Crystal & Symmetry & Case & expt. & Method & Remark & Volume [Å³/atom] \\
\hline
GeSiCSn & I2₁2₁2₁ & uniaxial strain ∥ [010]: -1% & - & DFT-PBEsol & - & 17.7 \\
CaPb₃Ge₂O₈ & C2 & - & - & hybrid DFT (HSE06) & - & 15.5 \\
Cu₂CdSiS₄ & Pmn2₁ & - & volume = 19.24 Å³/atom (diffraction) & hybrid DFT (HSE06) & - & 19.5 \\
Sc3Au2Ga4 & C2/m & - & - & DFT-PBEsol & - & 17.8 \\
Ta₃Ru₄Zn & R-3m & - & - & DFT (r2SCAN) & - & 15.1 \\
ordered ScTe₀.₇₅Se₀.₂₅ & Cmmm & uniaxial strain ∥ [100]: -1.2% & - & DFT (r2SCAN) & - & 24.2 \\
Sc₂MnMoO₆ & R3 & - & - & DFT (r2SCAN) & - & 11.6 \\
MgLa2CoC & P4/mmm & at 8 GPa & - & hybrid DFT (HSE06) & - & 19.9 \\
VSn₂TaTe₇Se & Pm & external pressure of 8 GPa & - & vdW-DF2 & - & 28.4 \\
HfTi5Ga4 & P4/m & - & - & PET-OMat-S (machine-learned potential) & - & 17.0 \\
SrNiYTaO6 & F-43m & - & - & DFT-PBEsol & - & 12.0 \\
TiPd₂ & I4/mmm & uniaxial strain ∥ [100]: -1.5% & - & MACE-MPA-0 (machine-learned potential) & - & 15.6 \\
Ti₈P₂Sb₅As & Fmm2 & - & - & SevenNet-0 (machine-learned potential) & doubtful: it relaxed to a cell whose proportions differ from the given one's by over 8% & 19.6 \\
Zn₂SnAs₃ & Cm & Cm atomic arrangement & - & DFT-PBEsol & - & 23.9 \\
Hf₄InGaC₂ & R-3m & - & - & DFT-PBEsol & - & 16.5 \\
D019 MoCo₃ & P6₃/mmc & +1% isotropic strain within the (0001) plane & unstrained MoCo3 (P63/mmc): volume = 11.69 Å³/atom (diffraction) & EAM (force field) & - & 12.4 \\
Au₂CdGeS₄ & Pmn2₁ & -1.6% isotropic strain within the (100) plane & - & DFT (r2SCAN) & - & 22.9 \\
LiAlO₂ (lithium aluminate) & P6₃/mmc & external pressure of 12 GPa & LiAlO2 (P41212) at ambient pressure: volume = 10.43 Å³/atom (345 K, diffraction) & hybrid DFT (HSE06) & - & 9.0 \\
C₈H₅NiS₅ & P2₁ & - & volume = 14.36 Å³/atom (293 K, diffraction) & rVV10 & - & 13.8 \\
K₄WO₅ & I4 & +2% isotropic strain within the (110) plane & - & Hartree-Fock & - & 19.3 \\
Nb₈Mo₆FeNi & Fmmm & external pressure of 3 GPa & - & DFT-PBEsol & - & 15.5 \\
C₄Cl₃CoO₄Ge & R3 & - & - & SevenNet-l3i5+D3(BJ) (machine-learned potential) & - & 18.9 \\
CoPd₄Ni₂Cu & P4mm & - & - & DFT (r2SCAN) & - & 13.0 \\
BiIn5S2Te7 & Cm & - & - & rVV10 & - & 31.8 \\